DFT results

| crystal | space group | system | method | remark | result | observed |
|---|---|---|---|---|---|---|
| N₃Sc₂Y | I4/mmm | - | r²SCAN | doubtful: it includes the strain energy of another functional's geometry | formation energy -2.08 eV/atom | - |
| Pd4GeSi3 | R3 | on the lattice of Co4GeSi3 | PBE | - | density of states within about 0.2 eV of the Fermi level 0.269 states/eV per atom | - |
| Al₄HfO₁₀Ti | Amm2 | under biaxial strain of +2.4% in the (001) plane | HSE03 | - | calculated smallest direct gap 4.574 eV | - |
| Cl₂Li₅PS₄ | Amm2 | under biaxial strain of +1% in the (001) plane | PET-OMAD-S (machine-learned potential) | - | volume 18.3 Å³/atom | - |
| ZrO2 | Fm-3m | on the lattice of CeO2 | SevenNet-0 (machine-learned potential) | - | lowest optical phonon at the zone centre (negative if imaginary) -201.5 cm⁻¹ | - |
| L12 GaPt₃ | - | - | PET-OMat-S (machine-learned potential) | - | volume 15.3 Å³/atom | GaPt3 (P4/mbm): volume 14.76 Å³/atom (diffraction) |
| As₃Ga₂In₄P₃ | Cm | under biaxial strain of -1% in the (001) plane | optB86b-vdW | doubtful: the gap is so narrow that the bands may be inverted | hole mass (harmonic mean over directions) 0.065 m_e | - |
| β-gallium sesquioxide | - | - | MS2 | doubtful: it includes the strain energy of another functional's geometry | formation energy -1.84 eV/atom | formation enthalpy -1079 kJ/mol |
| antiperovskite Ca3SnO | Pm-3m | -0.75% biaxial strain in the (001) plane | PBEsol | - | energy relative to the unstrained cell 0.899 meV/atom; mean in-plane stress, positive in tension -0.981 GPa | - |
| Al4Se3S | P3m1 | - | r²SCAN | - | hole mass (harmonic mean over directions) 0.494 m_e | - |
| MgZnO2 | R-3m | -1.5% biaxial strain in the (0001) plane | PBEsol | - | volume 9.5 Å³/atom | - |
| Nb2Mo | P-3m1 | - | PBEsol | - | density of states within about 0.2 eV of the Fermi level 0.846 states/eV per atom | - |
| B₃C₃Ce | R3m | - | LDA | - | formation energy -0.08 eV/atom | - |
| InSb₃Se₂Te₄ | Pm | - | PET-MAD-S 1.6+D3(BJ) (machine-learned potential) | - | formation energy -0.29 eV/atom | - |
| In₄SSe₃ | R3m | under biaxial strain of -0.8% in the (0001) plane | r2SCAN+D3(BJ) | - | electron effective mass 0.12 m_e | - |
| CaCl₆PbSn | P312 | - | PBE | doubtful: it includes the strain energy of another functional's geometry | formation energy -1.54 eV/atom | - |
| GaInLu₂O₆ | P3̄m1 | - | vdW-DF-C09 | - | calculated band gap 0.99 eV | - |
| Cs₂Se₃Si | C2/m | - | PBEsol | - | shortest distance from Cs to its first shell of neighbours 3.531 Å; longest distance from Cs to its first shell of neighbours 4.031 Å | - |
| gamma-dinickel orthosilicate | - | magnetic moments reversed on every other (001) plane | LDA | doubtful: it includes the strain energy of another functional's geometry | energy relative to the ferromagnetic start 30.10 meV per Ni atom | - |
| AsGePbSb | R3m | - | r²SCAN | doubtful: it includes the strain energy of another functional's geometry | formation energy 0.10 eV/atom | - |
| NiAs-type platinum monobismuthide | - | - | PBEsol | - | density 14.85 g/cm³; mean distance to the nearest neighbour 2.804 Å; lattice constant a 4.364 Å; lattice constant c 5.480 Å; mean distance from the Pt site to its 8 nearest neighbours 2.836 Å | a = 4.315, c = 5.49 Å (NiAs type) |
| In2Ga | Cmcm | - | PBEsol | - | density 7.191 g/cm³; mean distance to the nearest neighbour 3.059 Å; lattice constant a 4.762 Å; lattice constant b 13.77 Å; lattice constant c 4.216 Å | - |
| BiClHg₂ | R3m | at a pressure of 0.5 GPa | PBE | - | density of states within about 0.2 eV of the Fermi level 0.200 states/eV per atom | - |
| NbReSi₄ | C2/m | under biaxial strain of +2.4% in the (001) plane | PBE | - | density of states within about 0.2 eV of the Fermi level 0.224 states/eV per atom; energy relative to the unstrained cell 20.99 meV/atom; mean in-plane stress, positive in tension 9.757 GPa | - |
| HfS₂Se₂Zr | P3̄m1 | - | PBE+D3(BJ) | - | formation energy -1.51 eV/atom | - |
| W4SeTe7 | P3m1 | -3% uniaxial strain along [1-100], other dimensions held | rev-vdW-DF2 | - | mean distance to the nearest neighbour 2.687 Å; shortest distance from Te to its first shell of neighbours 2.712 Å; longest distance from Te to its first shell of neighbours 2.736 Å | - |
| plumbous oxide | - | two-dimensional crystal, uniaxial ΔL/L_0 = +3% along the in-plane direction orthogonal to a shortest lattice vector | HSE06 | - | calculated band gap 3.39 eV | - |
| Co₃Cu₃La₂ | Pmmm | under biaxial strain of +2.4% in the (001) plane | LDA | - | energy relative to the unstrained cell 5.781 meV/atom | - |
| Hg₄Pt | Im3̄m | - | RPBE | - | density of states within about 0.2 eV of the Fermi level 0.182 states/eV per atom | - |
| GeSi₂Sn | P3m1 | +1.6% uniaxial deformation along [112̄0] | GFN1-xTB (tight binding) | - | volume 25.1 Å³/atom | - |
| Ga₂ScV | Pmmm | - | LDA | - | volume 15.1 Å³/atom | - |
| metallic silver | R3̄m | - | PBE+D3(BJ) | doubtful: it includes the strain energy of another functional's geometry | energy relative to the bcc structure -31.18 meV/atom | - |